Computed values

GGA-PBE run on Mg₂SnBr₆, 2D slab, biaxial in-plane strain ε = -3% finished: E_strained − E_unstrained = 10.08 meV per atom, avg. in-plane σ_2D (tension > 0) = -1.171 N/m
HSE run on CrFeBr6, sheet, +1.6% biaxial strain in its plane (remark: not the ground state) finished: net magnetic moment μ = 1.0 μ_B/atom
WC run on GaAlO₃ [Pm3̄m] finished: density of states N(E) averaged over approximately E_F ± 0.2 eV = 0.457 states/eV per atom
GGA-PBE run on LiAu3 [I4/mmm], +0.75% biaxial strain in the (001) plane finished: volume per atom = 17 Å3/atom; vs measured: unstrained LiAu3 (Pm-3m): volume = 15.68 Å³/atom (diffraction)
CHGNet 0.3.0 (machine-learned potential) run on MoCrSi₂ [P2₁], (100)-plane biaxial strain: +0.8% finished: E_strained − E_unstrained = 0.701 meV per atom, mean in-plane stress (negative in compression) = 1.027 GPa
PET-MAD-S 1.6 (machine-learned potential) run on w-BN, (0001)-plane biaxial strain: +3% finished: E_strained − E_unstrained = 31.55 meV per atom, mean in-plane stress (negative in compression) = 26.99 GPa
optB86b-vdW run on B32 LiGa finished: volume per atom = 15 Å3/atom; vs measured: volume = 14.54 Å³/atom (diffraction)
r²SCAN+D3(BJ) run on LaYAl2O6 [Imm2] (remark: doubtful: it includes the strain energy of another functional's geometry) finished: formation energy = -3.7 eV per atom
PBE+U run on Li₂EuSiO₄ [P3₁21] finished: unit-cell parameter a = 5.075 Å, unit cell dimension c = 12.56 Å
AM05 run on TiTa₂Si₆ [C222] finished: density of states N(E) averaged over approximately E_F ± 0.2 eV = 0.234 states/eV per atom
GGA-PBEsol run on CuZr [Cm], (010)-plane biaxial strain: +3% finished: volume per atom = 17 Å3/atom
LDA run on CdMn₂SiO₆ [P3̄m1] (remark: not the ground state; doubtful: it includes the strain energy of another functional's geometry) finished: formation energy = -1.7 eV per atom
MACE-MPA-0+D3(BJ) (machine-learned potential) run on Mg₃H₄O₅ [P3̄m1], uniaxially strained by +0.8% along [11̄00] finished: E_strained − E_unstrained = 0.303 meV per atom, axial stress under uniaxial loading (tensile positive) = 1.452 GPa
PBE+D3(BJ) run on PbO [Pmn2₁] finished: theoretical band-gap energy = 1.7 eV; vs measured: PbO (P4/nmm): band gap = 1.94 eV (an indirect gap, at 300 K, by optical absorption, on a single crystal)
B3LYP run on ordered Sn₀.₂₅Si₀.₇₅ [Fmm2] finished: theoretical band-gap energy = 1.2 eV
LDA run on CaMgCl₄ [P2/m] (remark: doubtful: it includes the strain energy of another functional's geometry) finished: energy relative to the P3̄m1 ordering = -12.35 meV per atom
GGA-PBE run on Ti₂CdPb [Pmmm] finished: B_0 = 89 GPa
SevenNet-0 (machine-learned potential) run on FeAsI [Pmn21] finished: Voigt–Reuss–Hill shear modulus = 45.26 GPa, Hill-averaged Young's modulus = 120.3 GPa, isotropic Poisson ratio (VRH) = 0.329, polycrystalline P-wave velocity = 4.918 km s⁻¹, speed of sound (shear waves, polycrystal) = 2.482 km s⁻¹, θ_D from the mean sound velocity = 308.3 K
r²SCAN run on YNbO4 [P21], -3% biaxial strain in the (001) plane finished: reciprocal of the direction-averaged inverse hole effective mass = 1.740 m0, E_strained − E_unstrained = 23.78 meV per atom, mean in-plane stress (negative in compression) = -10.49 GPa
r²SCAN+rVV10 run on SrFCl [P4/nmm], on the lattice of SrFBr finished: theoretical lowest direct band-gap energy E_dir = 6.020 eV
rigid-ion Morse (force field) run on cubic ZrO₂ [Fm3̄m], under an applied pressure of 5 GPa finished: volume per atom = 11 Å3/atom; vs measured: ZrO2 (Fm-3m) at ambient pressure: volume = 10.99 Å³/atom (diffraction)
PBE+U run on BaBe₂V₂O₈ [P3̄m1] finished: highest spin moment of any atom = 0.000 μ_B
GGA-PBEsol run on ordered Cd₀.₂₅Zn₀.₇₅S [P3m1], uniaxially strained by -1.2% along [11̄00] finished: unit-cell parameter a = 3.825 Å, unit cell dimension c = 12.77 Å, mass per unit volume = 4.445 g/cm3, nearest-neighbor distance averaged over all atoms = 2.336 Å, minimum first-shell coordination distance d_min of S = 2.306 Å, maximum first-shell S–neighbour separation r_max = 2.502 Å
r²SCAN run on ordered Ba₀.₅Sr₀.₅HfO₃ [Pmm2] finished: formation energy = -3.6 eV per atom
SCAN run on Pt₆TiSi₂ [P6̄] finished: density of states N(E) averaged over approximately E_F ± 0.2 eV = 0.202 states/eV per atom
SevenNet-0 (machine-learned potential) run on Ti₃Hf₂C₂N₃ [Cm], (010)-plane biaxial strain: -4.5% finished: E_strained − E_unstrained = 67.71 meV per atom, mean in-plane stress (negative in compression) = -24.32 GPa
GGA-PBE run on ZrTiO4 [P21/m], at 5 GPa finished: maximum first-shell O–neighbour separation r_max = 2.134 Å, volumetric change = -3.456 %
GGA-PBEsol run on KNaO [F4̄3m], under an applied pressure of 5 GPa finished: volume per atom = 16 Å3/atom
rVV10 run on TaWO₄ [P6̄m2] finished: unit-cell parameter a = 2.929 Å, unit cell dimension c = 9.818 Å, mass per unit volume = 9.762 g/cm3, nearest-neighbor distance averaged over all atoms = 2.082 Å, minimum first-shell coordination distance d_min of W = 2.085 Å, maximum first-shell W–neighbour separation r_max = 2.085 Å
Stillinger-Weber (force field) run on CdHgSSe [P3m1] (remark: without LO-TO splitting) finished: highest-frequency Γ mode without LO–TO splitting = 344 cm^-1
PET-OMat-S (machine-learned potential) run on Zr₄CN₂ [I4/mmm], uniaxially strained by +2% along [110] finished: volume per atom = 14 Å3/atom
HSE06@PBE run on Ge2CO2 [I-4m2], -3% biaxial strain in the (001) plane finished: theoretical band-gap energy = 2.9 eV